Relaxed structures from a DFT study of P on Mg's site in MgAl2O4 (Fd-3m)

They can include metastable forms and reference structures, such as a clean host or a free molecule. Learned potentials proposed many of the starting structures, and made any amorphous part.

A periodic cell (Al24Mg11O48P, charge +3), relaxed in r2SCAN with forces of up to 0.24 eV/Å left:
84
Lattice="-8.0847 -4.0424 4.0424 -4.0424 4.0424 8.0847 -4.0424 8.0847 -4.0424" pbc="T T T"
Al -4.013 5.938 -2.044
O -5.871 6.223 -1.961
O -4.09 6.241 -0.192
O -5.877 8.012 -0.182
Al -2.104 1.981 0.027
Al -7.991 4.076 0.015
Al -6.017 6.088 -0.035
O -3.95 1.895 0.12
O -10.209 4.136 0.121
O -6.132 4.187 0.082
O -7.945 5.974 0.086
Mg -7.096 1.008 1.035
P -11.11 5.052 1.008
Mg -7.071 9.094 0.999
O -3.96 0.104 1.915
O -10.206 1.856 1.918
O -2.127 1.891 1.905
O -12.001 4.143 1.913
O -7.961 4.18 1.887
O -10.211 5.957 1.91
O -6.127 5.979 1.866
Al -2.114 0.013 1.995
Al -4.063 2.022 2.024
Al -6.026 4.05 2.009
Al -7.986 6.051 1.98
O -5.965 2.15 2.121
O -4.135 3.933 2.101
O -8.255 7.911 2.086
O -8.158 -0.194 2.198
Mg -5.079 -1.005 3.027
Mg -9.1 3.064 3.022
Mg -5.022 7.043 3.028
O -4.151 2.134 3.924
O -5.941 3.966 3.909
O -8.266 6.124 3.857
O -10.037 7.911 3.868
O -9.924 -0.193 3.965
Al -6.06 2.066 4.028
Al -4.035 4.034 4.007
Al -8.103 8.024 4.019
O -7.976 -2.145 4.146
Al -8.062 0.105 4.06
O -7.979 1.957 4.144
Al -12.107 4.075 4.133
Al -10.142 6.053 4.14
O -6.183 0.13 4.155
O -10.236 4.18 4.16
O -12.036 5.973 4.177
O -6.177 8.112 4.161
O -7.971 9.941 4.152
Mg -11.087 1.008 5.026
Mg -7.072 5.052 5.051
Mg -11.124 9.094 5.052
O -7.968 0.129 5.938
O -6.177 1.958 5.945
O -3.916 4.143 5.949
O -7.961 8.11 5.946
Al -6.088 0.112 6.035
O -12.041 4.186 5.991
O -10.257 5.978 5.997
Al -8.094 2.066 6.063
Al -10.113 4.05 6.096
Al -12.158 6.088 6.106
Al -6.036 8.012 6.085
O -10.001 2.15 6.157
O -8.213 3.966 6.182
O -5.879 6.107 6.243
O -12.304 8.011 6.245
O -14.084 6.222 6.251
Mg -9.095 -1.004 7.044
Mg -5.044 3.038 7.078
Mg -9.095 7.043 7.101
O -8.197 2.133 7.972
O -10.021 3.933 7.987
O -12.314 6.241 8.033
Al -10.098 2.022 8.059
Al -8.115 4.034 8.088
Al -14.167 5.941 8.111
O -10.208 0.104 8.163
O -12.001 1.895 8.173
O -6.173 4.144 8.207
Al -10.127 0.012 10.009
O -10.217 1.89 9.994
Al -12.095 1.98 10.02

A periodic cell (Al24Mg11O48P, charge +1), relaxed in r2SCAN with forces of up to 0.13 eV/Å left:
84
Lattice="-8.0847 -4.0424 4.0424 -4.0424 4.0424 8.0847 -4.0424 8.0847 -4.0424" pbc="T T T"
Al -4.016 5.956 -2.017
O -5.896 6.216 -1.939
O -4.111 6.236 -0.167
O -5.899 8.017 -0.176
Al -2.12 1.982 0.016
Al -8.064 4.103 0.034
Al -6.047 6.093 -0.003
O -3.982 1.906 0.116
O -10.128 4.097 0.072
O -6.168 4.184 0.083
O -7.95 5.988 0.09
P -11.694 4.464 0.434
Mg -7.108 1.012 1.033
Mg -7.063 9.11 0.997
O -4.003 0.094 1.929
O -10.191 1.868 1.937
O -2.16 1.88 1.895
O -7.963 4.179 1.904
O -6.162 5.972 1.877
Al -2.141 -0.006 2.008
Al -4.093 2.016 2.017
O -12.056 4.098 2
Al -6.068 4.062 2.009
Al -8.118 6.084 2.019
Al -10.087 8.076 2.041
Al -10.066 -0.051 2.061
O -5.98 2.147 2.124
O -4.155 3.935 2.084
O -8.149 7.995 2.149
O -8.152 -0.193 2.197
O -9.965 6.223 2.163
Mg -9.106 3.083 3.022
Mg -5.05 7.059 3.001
Mg -5.121 -1.039 3.061
O -4.149 2.13 3.905
O -5.947 3.948 3.909
O -9.931 -0.193 3.975
Al -4.041 4.031 3.974
Al -10.108 6.084 4.01
O -8.168 6.164 3.959
O -9.979 7.995 3.979
O -8.016 -2.059 4.113
Al -8.035 0.038 4.093
O -7.982 1.934 4.145
Al -6.062 2.042 4.053
Al -12.093 4.103 4.064
Al -8.071 8.025 4.056
O -6.167 0.141 4.165
O -10.224 4.179 4.165
O -12.038 5.989 4.178
O -6.118 8.133 4.201
O -7.942 9.887 4.186
Mg -11.095 1.012 5.02
Mg -7.059 5.033 5.069
Mg -11.131 9.11 5.065
O -3.926 4.13 5.845
O -7.963 0.141 5.961
O -6.163 1.937 5.964
O -12.045 4.184 5.96
O -10.251 5.972 5.966
O -7.927 8.133 6.009
Al -8.075 2.042 6.066
O -10.004 2.147 6.148
Al -10.118 4.062 6.06
Al -12.131 6.093 6.08
O -8.219 3.948 6.181
O -5.89 6.111 6.238
O -14.067 6.216 6.232
O -12.304 8.017 6.229
Mg -9.067 -1.04 7.007
Mg -5.017 3.037 7.111
Mg -9.126 7.059 7.078
Al -10.111 2.016 8.035
O -8.223 2.13 7.978
O -10.044 3.935 7.972
O -12.294 6.236 8.017
O -10.199 0.095 8.125
O -12.012 1.906 8.145
Al -8.154 4.031 8.087
Al -14.144 5.957 8.112
O -6.283 4.13 8.202
Al -10.12 -0.006 9.986
O -10.233 1.88 9.968
Al -12.112 1.982 10.008

A periodic cell (Al24Mg11O48P, charge -1), relaxed in r2SCAN with forces of up to 0.17 eV/Å left:
84
Lattice="-8.0847 -4.0424 4.0424 -4.0424 4.0424 8.0847 -4.0424 8.0847 -4.0424" pbc="T T T"
Al -4.057 6.014 -2.011
O -5.976 6.154 -1.898
O -9.906 3.85 -0.206
O -4.161 6.151 -0.085
O -5.974 7.964 -0.086
Al -2.008 2.034 -0.013
Al -8.032 4.019 -0.015
Al -6.065 6.064 0.002
O -3.937 1.901 0.12
O -6.142 4.155 0.098
O -7.973 5.941 0.118
Mg -7.056 1.021 1.015
Mg -7.081 9.107 1
P -10.777 4.695 1.345
O -3.954 0.09 1.933
O -10.239 1.834 1.882
O -2.149 1.901 1.919
O -7.886 4.158 1.899
O -6.149 5.966 1.908
Al -2.052 -0.005 2.028
Al -4.039 2.014 2.025
Al -6.032 4.049 2.016
Al -8.048 6.075 2.03
O -8.222 -0.075 2.057
O -5.935 2.141 2.119
O -4.139 3.934 2.131
O -8.188 8 2.124
O -12.329 3.85 2.216
O -9.934 6.272 2.189
Mg -9.229 3.154 2.893
Mg -5.043 7.065 3.048
Mg -5.102 -1.038 3.07
O -8.313 -1.775 3.811
O -10.066 -0.075 3.9
O -4.158 2.136 3.928
O -5.937 3.942 3.923
O -8.185 6.176 3.938
O -9.999 8 3.933
Al -8.126 0.023 3.998
Al -6.091 2.044 4.024
Al -4.03 4.038 4.04
Al -8.096 8.093 4.026
O -6.192 0.154 4.137
O -8.016 1.968 4.107
Al -12.136 4.021 4.09
O -12.005 5.942 4.148
Al -10.092 6.075 4.075
O -6.196 8.175 4.114
O -7.975 10.002 4.146
O -10.222 4.157 4.236
Mg -7.091 5.024 5.033
Mg -11.121 9.107 5.04
Mg -11.109 1.021 5.065
O -7.986 0.155 5.93
O -6.178 1.951 5.945
O -3.915 4.148 5.932
O -8.008 8.175 5.926
Al -6.077 0.043 6.045
Al -8.099 2.044 6.032
O -12.025 4.155 5.981
O -10.214 5.966 5.974
Al -6.081 8.061 6.041
Al -10.108 4.049 6.09
Al -12.12 6.064 6.057
O -14.02 6.153 6.145
O -6.006 6.174 6.118
O -12.207 7.964 6.148
O -10.003 2.141 6.187
O -8.201 3.942 6.187
Mg -9.054 -1.037 7.021
Mg -5.031 3.076 7.091
Mg -9.074 7.066 7.079
O -8.195 2.137 7.965
O -9.991 3.934 7.984
O -12.205 6.149 7.96
Al -10.098 2.014 8.084
Al -8.082 4.039 8.094
Al -14.132 6.015 8.065
O -10.192 0.091 8.169
O -12.002 1.9 8.186
O -6.19 4.148 8.206
O -10.206 1.9 9.974
Al -10.092 -0.006 10.071
Al -12.138 2.034 10.116

A periodic cell (Al24Mg11O48P, atomic moments summing to 0.6 μB), relaxed in r2SCAN with forces of up to 0.31 eV/Å left:
84
Lattice="-8.0847 -4.0424 4.0424 -4.0424 4.0424 8.0847 -4.0424 8.0847 -4.0424" pbc="T T T"
Al -4.056 6.014 -2.02
O -5.96 6.168 -1.912
O -9.979 3.918 -0.179
O -4.15 6.175 -0.114
O -5.959 7.974 -0.107
Al -1.998 2.015 -0.002
Al -8.035 4.037 -0.019
Al -6.061 6.069 -0.008
O -3.932 1.904 0.113
O -6.151 4.161 0.095
O -7.975 5.952 0.108
Mg -7.074 1.014 1.015
Mg -7.085 9.108 0.996
P -10.721 4.659 1.402
O -3.957 0.099 1.92
O -10.231 1.865 1.892
O -2.148 1.903 1.915
O -7.929 4.165 1.895
O -6.153 5.966 1.899
Al -2.069 0.003 2.016
Al -4.046 2.023 2.015
Al -6.042 4.048 2.013
Al -8.038 6.08 2.019
O -8.204 -0.103 2.102
O -5.951 2.143 2.116
O -12.302 3.919 2.143
O -4.147 3.939 2.121
O -9.989 6.244 2.133
O -8.197 7.984 2.121
Mg -5.091 -1.023 3.047
Mg -9.148 3.08 2.974
Mg -5.041 7.063 3.042
O -8.231 -1.871 3.892
O -10.021 -0.103 3.918
O -4.161 2.139 3.921
O -5.951 3.945 3.916
O -8.202 6.171 3.92
O -10.001 7.984 3.925
Al -8.096 -0.008 4.027
Al -6.082 2.04 4.025
Al -4.04 4.045 4.032
Al -8.092 8.084 4.03
O -6.18 0.141 4.144
O -7.997 1.94 4.126
Al -12.141 4.037 4.087
O -12.014 5.952 4.147
Al -10.103 6.08 4.084
O -6.186 8.174 4.131
O -7.974 9.996 4.149
O -10.228 4.165 4.194
Mg -11.108 1.014 5.049
Mg -7.081 5.042 5.042
Mg -11.127 9.108 5.038
O -7.979 0.142 5.942
O -6.176 1.948 5.946
O -3.922 4.143 5.932
O -7.991 8.174 5.936
Al -6.076 0.058 6.046
Al -8.098 2.041 6.041
O -12.028 4.161 5.971
O -10.223 5.966 5.969
Al -10.109 4.048 6.08
Al -12.131 6.069 6.061
Al -6.065 8.058 6.057
O -10.007 2.143 6.172
O -8.206 3.945 6.172
O -14.035 6.168 6.163
O -5.971 6.164 6.151
O -12.23 7.974 6.163
Mg -9.076 -1.023 7.032
Mg -5.041 3.063 7.082
Mg -9.08 7.063 7.081
O -8.202 2.139 7.961
O -10.002 3.939 7.976
O -12.236 6.175 7.972
Al -10.107 2.022 8.076
Al -8.091 4.045 8.083
Al -14.142 6.013 8.066
O -10.203 0.099 8.166
O -12.009 1.904 8.191
O -6.191 4.143 8.2
O -10.208 1.902 9.975
Al -10.107 0.003 10.054
Al -12.124 2.015 10.125

A periodic cell (Al24Mg11O48P, charge +2, atomic moments summing to 0.7 μB), relaxed in r2SCAN with forces of up to 0.21 eV/Å left:
84
Lattice="-8.0847 -4.0424 4.0424 -4.0424 4.0424 8.0847 -4.0424 8.0847 -4.0424" pbc="T T T"
Al -4.026 5.983 -2.034
O -5.907 6.193 -1.943
O -4.111 6.214 -0.166
O -5.916 7.993 -0.156
O -10.135 4.053 -0.081
Al -2.094 1.969 0.041
Al -8.037 4.067 -0.003
Al -6.043 6.079 -0.028
O -3.954 1.903 0.112
O -6.159 4.178 0.085
O -7.969 5.972 0.088
Mg -7.098 1.002 1.033
Mg -7.076 9.098 0.993
P -10.989 4.929 1.134
O -3.959 0.105 1.911
O -10.203 1.86 1.92
O -2.15 1.898 1.909
O -7.973 4.185 1.881
O -6.153 5.974 1.873
Al -2.085 0.004 2
Al -4.07 2.022 2.021
O -12.202 4.055 1.987
Al -6.047 4.055 2.003
Al -8.029 6.07 1.989
O -10.133 6.164 1.992
O -5.972 2.15 2.119
O -4.147 3.937 2.098
O -8.222 7.948 2.11
O -8.142 -0.207 2.217
Mg -5.087 -1.005 3.028
Mg -9.12 3.085 3.002
Mg -5.035 7.056 3.012
O -4.158 2.139 3.919
O -5.949 3.966 3.908
O -8.239 6.146 3.884
O -10.013 7.948 3.901
O -9.905 -0.207 3.98
Al -6.065 2.069 4.03
Al -4.038 4.037 4.003
Al -8.089 8.046 4.033
Al -8.047 0.101 4.075
O -7.987 1.965 4.136
Al -12.125 4.068 4.086
O -10.242 4.185 4.149
Al -10.134 6.07 4.093
O -7.88 -2.234 4.242
O -6.177 0.15 4.151
O -12.035 5.972 4.154
O -6.159 8.131 4.174
O -7.964 9.958 4.159
Mg -11.089 1.001 5.024
Mg -11.129 9.098 5.047
Mg -7.064 5.062 5.058
O -7.972 0.15 5.945
O -6.176 1.955 5.946
O -3.925 4.139 5.928
Al -6.077 0.081 6.046
O -12.037 4.178 5.963
O -10.249 5.974 5.97
O -7.948 8.131 5.963
Al -8.092 2.069 6.058
Al -10.119 4.055 6.075
Al -12.151 6.08 6.08
O -10.003 2.15 6.15
O -8.214 3.966 6.173
O -14.065 6.192 6.215
O -12.278 7.993 6.207
O -5.861 6.105 6.261
Mg -9.094 -1.005 7.035
Mg -5.039 3.043 7.084
Mg -9.11 7.056 7.088
O -8.203 2.138 7.964
O -10.024 3.937 7.976
O -12.289 6.214 8.011
Al -10.101 2.021 8.052
Al -8.119 4.037 8.085
Al -14.157 5.984 8.097
O -10.212 0.105 8.163
O -12.01 1.903 8.168
O -6.195 4.14 8.198
Al -10.123 0.004 10.037
O -10.213 1.898 9.973
Al -12.081 1.968 10.029
Al -14.116 3.983 10.133

A periodic cell (Al24Mg11O48P, charge +1), relaxed in r2SCAN with forces of up to 0.17 eV/Å left:
84
Lattice="-8.0847 -4.0424 4.0424 -4.0424 4.0424 8.0847 -4.0424 8.0847 -4.0424" pbc="T T T"
Al -4.02 5.997 -2.044
O -5.927 6.177 -1.914
O -4.097 6.243 -0.168
O -5.875 8.009 -0.189
O -10.326 3.906 -0.139
Al -2.066 1.945 -0.013
Al -7.995 4.082 0.011
Al -6.033 6.09 -0.017
O -3.945 1.884 0.095
O -6.132 4.174 0.086
O -7.956 5.972 0.096
P -11.175 4.92 0.911
Mg -7.105 0.999 1.017
Mg -7.03 9.111 0.959
O -12.228 3.925 1.809
O -3.964 0.08 1.901
O -10.183 1.899 1.924
O -2.13 1.863 1.874
O -7.964 4.188 1.884
O -6.138 5.97 1.874
Al -10.061 -0.036 2.047
Al -2.083 -0.031 1.966
Al -4.06 2.001 1.994
Al -6.048 4.05 2.003
O -5.965 2.132 2.103
O -4.14 3.921 2.081
Al -8.048 6.124 2.051
Al -10.044 8.13 2.068
O -8.139 -0.199 2.201
O -8.081 8.055 2.162
O -9.813 6.379 2.308
Mg -5.093 -1.035 3.036
Mg -9.093 3.089 3.016
Mg -5.044 7.062 3.022
O -8.164 -2.298 3.945
O -4.146 2.112 3.885
O -5.943 3.93 3.894
O -9.907 -0.199 3.969
Al -6.05 2.028 4.024
Al -4.039 4.015 3.981
O -8.099 6.197 4.01
O -9.946 8.059 4.034
Al -8.042 0.082 4.066
O -7.974 1.942 4.134
Al -12.092 4.086 4.099
O -10.219 4.189 4.147
Al -10.058 6.127 4.068
Al -8.046 8.065 4.066
O -6.17 0.115 4.156
O -12.01 5.976 4.155
O -6.103 8.173 4.195
O -7.95 9.94 4.163
Mg -11.091 0.997 5.004
Mg -7.035 5.013 5.073
Mg -11.148 9.115 5.083
O -7.953 0.117 5.938
O -6.172 1.926 5.937
O -3.954 4.091 5.871
O -12.021 4.173 5.972
O -10.235 5.97 5.973
O -7.91 8.173 6.007
Al -8.085 2.028 6.058
O -10.004 2.131 6.144
Al -10.106 4.049 6.061
Al -12.128 6.086 6.072
O -8.213 3.93 6.168
O -5.91 6.132 6.199
O -14.023 6.172 6.175
O -12.298 8.01 6.234
Mg -9.072 -1.036 7.015
Mg -5.033 2.989 7.075
Mg -9.082 7.062 7.064
Al -10.114 2.002 8.048
O -8.222 2.112 7.964
O -10.028 3.92 7.97
O -12.278 6.244 8.01
O -10.208 0.08 8.143
Al -8.125 4.014 8.072
Al -14.156 5.995 8.084
O -12.013 1.886 8.161
O -6.231 4.091 8.16
Al -10.145 -0.035 10.021
Al -12.122 1.946 10.04
O -10.235 1.861 9.98

A periodic cell (Al52Mg25O104P, charge +3), relaxed in r2SCAN:
182
Lattice="12.1271 4.0424 0 4.0424 0 12.1271 0 -12.1271 4.0424" pbc="T T T"
Mg 9.131 1.014 1.006
O 10.036 -2.186 1.94
O 1.908 -2.148 1.896
O 4.168 0.1 1.905
O 12.245 0.068 1.902
Al 2.037 -4.086 2.025
Al 8.115 -2.049 2.04
Al 6.123 -0.027 2.028
Al 12.154 1.914 1.994
O 3.928 -4.165 2.128
O 6.198 -1.923 2.129
O 8.025 -0.123 2.129
O 10.3 2.203 2.083
Mg 7.04 -5.059 3.032
Mg 3.034 -1.023 3.034
Mg 11.116 -1.021 3.034
O 6.158 -8.213 3.942
O 3.925 -5.958 3.941
O 2.127 -4.144 3.926
O 8.005 -1.919 3.939
O 6.201 -0.108 3.921
O 12.069 2.203 3.853
Al 8.052 -8.093 4.036
Al 2.034 -6.036 4.045
O 10.298 -4.236 3.986
Al 4.051 -4.04 4.042
Al 6.079 -2.027 4.045
Al 8.119 -0.001 4.032
Al 10.134 2.034 4.027
Al 10.011 -6.09 4.073
Al 12.152 -3.952 4.074
O 4.159 -2.127 4.144
O 10.04 0.14 4.133
O 8.243 1.929 4.118
O 4.161 -10.241 4.161
O 1.905 -7.979 4.17
O 9.997 -7.969 4.164
O 8.165 -6.176 4.161
O 12.243 -6.183 4.153
O 5.954 -3.931 4.156
O 12.242 -2.11 4.167
O 1.9 0.111 4.157
Mg 5.044 0.995 5.021
Mg 13.137 1.027 5.046
P 1.014 -11.127 5.054
Mg 5.031 -7.092 5.059
Mg 9.111 -3.056 5.06
O 4.149 -3.927 5.949
O 5.957 -2.128 5.948
O 8.225 0.128 5.928
O 10.031 1.94 5.924
O 1.913 -10.226 5.956
O 5.988 -10.236 5.951
Al 4.141 -10.145 6.041
Al 10.014 -8.064 6.043
Al 1.996 -7.995 6.049
O 8.17 -7.972 5.954
O 12.239 -7.982 5.955
O 9.991 -6.179 5.956
O 1.908 -6.149 5.962
O 12.24 -3.932 5.958
Al 8.106 2.029 6.039
O 3.854 -8.286 6.126
Al 8.043 -6.052 6.082
Al 6.053 -4.036 6.068
Al 4.047 -2.028 6.055
Al 12.114 -1.985 6.087
Al 10.12 0.016 6.064
Al 14.15 4.025 6.102
O 6.15 -5.959 6.176
O 7.971 -4.154 6.186
O 2.128 -1.909 6.18
O 10.213 -1.906 6.174
O 3.925 -0.11 6.16
O 12.02 -0.092 6.18
Mg 7.1 -1.009 7.03
Mg 7.079 -9.106 7.078
Mg 3.036 -5.025 7.08
Mg 11.098 -5.039 7.098
O 3.854 -10.053 7.896
O 2.082 -8.282 7.901
O 10.295 -8.154 7.898
O 7.964 -5.964 7.982
O 6.159 -4.156 7.986
O 3.941 -1.911 7.974
O 12.011 -1.913 7.984
O 10.209 -0.102 7.982
Al 4.023 -8.113 8.06
Al 6.041 -6.075 8.076
Al 8.065 -4.038 8.103
Al 10.092 -2.007 8.1
Al 4.044 -0.02 8.053
Al 12.128 0.005 8.102
Al 14.153 2.007 8.099
Al 1.994 -10.136 8.182
Al 12.149 -8.066 8.184
O 5.918 -8.007 8.156
O 4.117 -6.215 8.165
O 12.237 -6.182 8.206
O 9.977 -3.919 8.219
O 8.17 -2.109 8.225
O 5.965 0.103 8.156
O 14.04 0.104 8.207
O 12.247 1.908 8.212
Mg 9.113 -7.079 9.084
Mg 13.136 -3.053 9.083
Mg 5.051 -3.026 9.112
Mg 9.083 1.007 9.112
O 4.128 -8.021 9.952
O 12.234 -7.978 10.03
O 5.93 -6.21 9.971
O 14.029 -6.184 10.026
O 8.167 -3.913 10.026
O 9.97 -2.113 10.03
Al 6.052 0.013 10.003
O 4.172 0.107 9.992
O 12.248 0.1 10.01
O 14.052 1.899 10.011
Al 6.058 -8.106 10.077
Al 4.028 -6.1 10.089
Al 10.097 -4.036 10.13
Al 8.072 -2.014 10.124
Al 14.151 -0.022 10.111
Al 12.141 2.011 10.111
O 6.18 -10.009 10.171
O 7.977 -8.199 10.191
Al 12.109 -6.057 10.152
O 10.211 -5.954 10.225
O 3.94 -4.183 10.215
O 12.022 -4.156 10.232
O 14.256 -1.947 10.219
O 10.222 2.117 10.226
O 6.133 -1.845 10.29
O 7.905 -0.076 10.294
Mg 3.036 -9.102 11.117
Mg 7.067 -5.109 11.095
Mg 11.165 -1.043 11.129
Mg 15.162 3.023 11.116
Mg 11.117 -9.106 11.155
O 7.981 -10.009 11.997
O 6.165 -8.216 11.994
O 14.269 -8.197 12.037
O 3.939 -6.009 12.014
O 12.017 -5.963 12.046
O 10.213 -4.153 12.036
O 14.274 -0.144 12.03
O 12.036 2.133 12.028
Al 6.084 -10.11 12.073
Al 8.085 -8.093 12.116
Al 10.094 -6.071 12.142
Al 4.04 -4.107 12.111
Al 6.046 -2.137 12.143
Al 14.163 -2.061 12.137
O 7.902 -1.848 12.063
Al 10.142 2.013 12.117
O 4.166 -10.229 12.21
O 9.989 -7.982 12.242
O 8.186 -6.19 12.239
Al 12.132 -4.063 12.154
O 5.955 -3.983 12.232
O 4.164 -2.155 12.239
Al 8.191 0.005 12.151
O 5.958 0.102 12.24
O 10.04 0.093 12.241
O 14.063 -3.982 12.279
O 12.267 -2.168 12.266
Mg 9.084 -3.026 13.145
Mg 5.062 -7.116 13.151
Mg 13.15 -7.079 13.166
O 5.959 -10.233 14.028
O 8.185 -7.994 14.036
O 9.984 -6.191 14.046
Al 4.077 -10.14 14.058
Al 10.097 -8.097 14.146
Al 8.086 -6.083 14.15
O 12.273 -3.974 14.078
Al 14.17 -4.077 14.173
O 3.986 -8.285 14.343
O 12.016 -8.198 14.272
O 6.168 -5.978 14.271
O 14.343 -6.01 14.342
Mg 7.08 -9.102 15.162

A periodic cell (Al52Mg25O104P, charge +1), relaxed in r2SCAN:
182
Lattice="12.1271 4.0424 0 4.0424 0 12.1271 0 -12.1271 4.0424" pbc="T T T"
Al 6.053 2.011 0.006
Mg 9.104 1.011 0.996
O 1.895 -2.165 1.891
O 10.017 -2.178 1.93
O 4.164 0.098 1.916
O 12.24 0.051 1.92
Al 2.029 -4.093 2.028
Al 8.096 -2.041 2.029
Al 6.075 -0.004 2.024
Al 12.134 1.912 1.998
O 3.927 -4.166 2.122
O 6.187 -1.922 2.126
O 7.999 -0.121 2.123
O 10.264 2.178 2.082
Mg 7.029 -5.05 3.018
Mg 3 -0.997 3.005
Mg 11.115 -1.043 3.043
O 6.143 -8.204 3.929
O 3.933 -5.953 3.93
O 2.122 -4.161 3.928
O 7.997 -1.921 3.931
O 6.197 -0.114 3.927
O 12.049 2.185 3.854
Al 8.014 -8.091 4.037
Al 9.996 -6.086 4.048
O 10.274 -4.232 3.963
Al 4.038 -4.042 4.036
Al 6.062 -2.023 4.033
Al 8.107 0.001 4.025
Al 10.128 2.036 4.023
O 9.884 -7.98 4.149
Al 2.032 -6.074 4.061
O 12.186 -6.103 4.096
Al 12.172 -4.026 4.091
O 5.944 -3.926 4.148
O 4.138 -2.128 4.126
O 10.027 0.132 4.126
O 8.229 1.928 4.117
O 4.154 -10.228 4.153
O 1.916 -7.977 4.16
O 8.136 -6.16 4.156
O 12.236 -2.143 4.159
O 1.904 0.111 4.153
P 0.425 -11.708 4.464
Mg 9.118 -3.053 5.047
Mg 5.061 1.001 5.036
Mg 13.131 1.022 5.034
Mg 5.044 -7.069 5.059
O 5.946 -10.234 5.949
O 9.966 -6.187 5.939
O 4.141 -3.931 5.944
O 5.945 -2.128 5.936
O 8.221 0.122 5.925
O 10.025 1.93 5.922
Al 9.99 -8.08 6.043
O 8.133 -7.968 5.967
O 12.182 -8.036 6.026
O 1.909 -6.182 5.959
O 12.232 -3.928 5.966
Al 4.027 -2.03 6.037
Al 8.107 2.029 6.037
Al 4 -10.106 6.073
Al 2.029 -8.128 6.079
Al 8.04 -6.047 6.076
Al 6.049 -4.03 6.062
Al 12.137 -2.021 6.078
O 3.925 -0.118 6.141
Al 10.121 0.008 6.054
O 2.152 -9.979 6.197
O 3.951 -8.184 6.183
O 6.157 -5.934 6.179
O 7.971 -4.14 6.176
O 2.117 -1.911 6.164
O 10.215 -1.905 6.168
O 12.021 -0.103 6.17
Mg 7.1 -1.019 7.019
Mg 7.032 -9.112 7.08
Mg 3.028 -5.058 7.072
Mg 11.117 -5.067 7.06
O 10.268 -8.164 7.896
O 3.931 -1.917 7.95
Al 2.023 -10.098 8.044
O 3.95 -9.99 7.992
O 2.138 -8.18 7.997
O 7.973 -5.942 7.98
O 6.172 -4.136 7.981
O 12.007 -1.903 7.983
O 10.209 -0.101 7.973
Al 4.037 -0.012 8.011
Al 4.043 -8.086 8.08
Al 12.162 -8.042 8.104
Al 6.053 -6.056 8.089
Al 8.078 -4.03 8.092
Al 10.101 -2.012 8.087
Al 12.129 0.003 8.091
O 5.973 0.106 8.126
Al 14.148 2.015 8.083
O 5.959 -7.963 8.193
O 4.153 -6.166 8.196
O 12.224 -6.167 8.201
O 9.989 -3.924 8.198
O 8.181 -2.108 8.213
O 14.041 0.106 8.201
O 12.241 1.908 8.204
Mg 9.114 -7.075 9.075
Mg 5.031 -3.032 9.098
Mg 13.131 -3.032 9.094
Mg 9.079 1.001 9.11
O 4.152 0.099 9.879
O 4.164 -7.977 9.99
O 12.22 -7.977 9.992
O 5.955 -6.177 9.993
O 14.023 -6.181 9.985
O 8.179 -3.908 10.014
O 9.977 -2.113 10.016
Al 6.048 -0.002 9.986
O 12.241 0.105 10.005
O 14.048 1.91 10.008
Al 6.072 -8.082 10.087
Al 14.139 -8.083 10.095
Al 4.039 -6.085 10.096
Al 12.126 -6.055 10.107
Al 10.102 -4.036 10.115
Al 8.076 -2.007 10.12
Al 14.15 -0.012 10.111
Al 12.127 2.015 10.112
O 6.198 -9.996 10.177
O 7.993 -8.195 10.201
O 10.208 -5.949 10.219
O 3.935 -4.18 10.221
O 12.012 -4.146 10.23
O 14.255 -1.931 10.227
O 10.21 2.114 10.22
O 6.131 -1.87 10.257
O 7.903 -0.086 10.269
Mg 3.02 -9.093 11.067
Mg 11.122 -9.099 11.13
Mg 7.091 -5.09 11.105
Mg 11.14 -1.024 11.13
Mg 15.174 3.044 11.13
O 7.985 -10.009 11.996
O 6.18 -8.209 12.001
O 14.253 -8.195 11.999
O 3.933 -6.003 12.025
O 12.012 -5.963 12.025
O 10.206 -4.152 12.03
O 7.902 -1.865 12.045
O 14.258 -0.147 12.032
O 12 2.125 12.024
Al 6.081 -10.106 12.069
Al 8.089 -8.097 12.121
Al 10.097 -6.073 12.13
Al 4.038 -4.121 12.123
Al 12.126 -4.061 12.14
Al 6.044 -2.137 12.128
Al 14.151 -2.056 12.131
O 4.161 -10.209 12.17
O 9.992 -7.987 12.237
O 8.192 -6.193 12.24
O 5.965 -3.997 12.238
O 4.148 -2.248 12.23
O 6.03 0.044 12.181
Al 8.109 0.029 12.171
O 9.998 0.09 12.234
O 14.054 -3.974 12.261
O 12.249 -2.16 12.255
Mg 13.136 -7.092 13.141
Mg 9.076 -3.019 13.138
Mg 5.06 -7.118 13.151
O 5.942 -10.24 14.002
Al 4.052 -10.133 14.031
O 8.175 -8.005 14.037
O 9.981 -6.193 14.037
Al 10.085 -8.105 14.142
O 12.259 -3.967 14.06
Al 8.08 -6.089 14.15
Al 14.165 -4.071 14.162
O 3.967 -8.279 14.316
O 11.996 -8.199 14.258
O 6.17 -5.984 14.268
O 14.307 -6.008 14.304
Mg 7.047 -9.13 15.178
